| Compound | Space group | Functional | Mean atomic volume [A^3/atom] | experimental value |
|---|---|---|---|---|
| cubic Nb3As | Pm-3n, cubic | DFT-r2SCAN | 16.8 | Nb3As (P42/n): volume = 17.22 Å³/atom (diffraction) |
| orthorhombic MoWTa | Fmm2, orthorhombic | PET-MAD-S 1.6 (machine-learned potential) | 16.5 | - |